Computed values

GGA-PBE predicts that the (11-20) LuYLa2O6 surface (No. 156) (7.6 Å slab) has a calculated band gap of 2.8 eV. TPSS gives Y4AsPSe3 (P-6m2) a calculated band gap of 0.0 eV. GGA-PBE gives the (0 1 0) CuAgGeSe3 surface (No. 8) (8.2 Å slab) a calculated band gap of 0.6 eV. GGA-PBE predicts that RuRhAgAl (F-43m) has a calculated band gap of 0.0 eV. r²SCAN gives the (0 0 1) Ni2BaAs2 surface (No. 12) (7.8 Å slab) a calculated band gap of 0.0 eV. In experiments on bulk Ni2BaAs2 (C2/m), the band gap is 0 eV (a metal, no gap). GGA-PBEsol predicts that the (1 1 0) In4Ni surface (No. 68) (8.2 Å slab) has a calculated band gap of 0.0 eV. HSE03 gives a freestanding sheet of MoAsF (No. 160) (number of layers: 2) a calculated band gap of 1.3 eV. HSEsol gives the (1 1 0) alpha-tin monosulfide surface (3.8 Å slab) a calculated band gap of 1.5 eV. When bulk SnS (orthorhombic layered, Pnma) is measured, the band gap is 1.15 eV (80 K, optical absorption).